Computed values

C2Mo3N2Ti (P-3m1, #164) by DFT-r2SCAN -> a-axis length 2.901 angstrom, lattice parameter c 11.22 angstrom
HfTaSe4 (hafnium tantalum selenide), freestanding sheet by DFT-PBE -> a-axis length 3.620 angstrom, lattice parameter b 6.287 angstrom, separation of the outermost nuclei along the surface normal 3.263 angstrom
W2ReO9 (tungsten rhenium oxide) (Cmmm, #65), oxygen-site chlorine (site 1 of 4), 1 out of 18 by DFT-PBEsol -> a-axis length 7.419 angstrom, lattice parameter b 13.16 angstrom, lattice parameter c 3.777 angstrom, avg. dopant–NN distance (2 neighbors) 2.476 angstrom, relative change in volume per atom 2.695 %
GeO8Si2Sn (Pm, #6), tin-site bismuth, 1 out of 4 by DFT-PBEsol -> a-axis length 4.376 angstrom, lattice parameter b 2.882 angstrom, lattice parameter c 8.987 angstrom, avg. dopant–NN distance (6 neighbors) 2.146 angstrom, relative change in volume per atom 1.794 %
A15 Mo3Ga (Pm-3n), Al substituting for Ga, 1 in 8 by DFT-r2SCAN -> a-axis length 4.946 angstrom, avg. dopant–NN distance (12 neighbors) 2.763 angstrom, relative change in volume per atom 0.036 %
delafossite CuInO2 (R-3m) by DFT-PBEsol -> a-axis length 3.311 angstrom, lattice parameter c 17.31 angstrom [experimental value: a = 3.292, c = 17.388 Å (diffraction)]
Ca2GeO4 (P2_1/c, #14), oxygen-site nitrogen (site 2 of 4), 1 out of 16 by DFT-PBEsol -> a-axis length 5.890 angstrom, lattice parameter b 8.321 angstrom, lattice parameter c 9.178 angstrom, ⟨dNN⟩ at the dopant site 1.822 angstrom, relative change in volume per atom 0.822 %
cubic AlN (F-43m, #216) by DFT-PBE -> a-axis length 4.407 angstrom, ρ 3.182 g cm⁻³, average nearest-neighbor distance 1.908 angstrom, minimum interatomic distance 1.908 angstrom [experimental value: a = 4.38 Å (zincblende, 298 K); AlN (wurtzite, P63mc): density = 3.26 g/cm³ (300 K)]
ordered Sc0.5Al0.5N (P3m1, #156), nitrogen-site selenium (site 2 of 6), 1 out of 18 by DFT-r2SCAN -> a-axis length 3.324 angstrom, lattice parameter c 16.04 angstrom, avg. dopant–NN distance (4 neighbors) 2.516 angstrom, relative change in volume per atom 3.338 %
BiSb3Te6 (Cm, #8) by DFT-PBEsol -> a-axis length 15.18 angstrom, lattice parameter b 4.254 angstrom, lattice parameter c 9.746 angstrom, ρ 7.093 g cm⁻³, average nearest-neighbor distance 2.906 angstrom, lattice angle β of the conventional cell 94.78 °
ordered Ba0.75Sr0.25 (Fm-3m, #225) by DFT-PBEsol -> a-axis length 9.657 angstrom
Ga3PSb2 (P3m1, #156), phosphorus-site sulfur (site 1 of 2), 1 out of 6 by DFT-PBE -> a-axis length 4.245 angstrom, lattice parameter c 20.79 angstrom, avg. dopant–NN distance (4 neighbors) 2.624 angstrom, relative change in volume per atom 0.711 %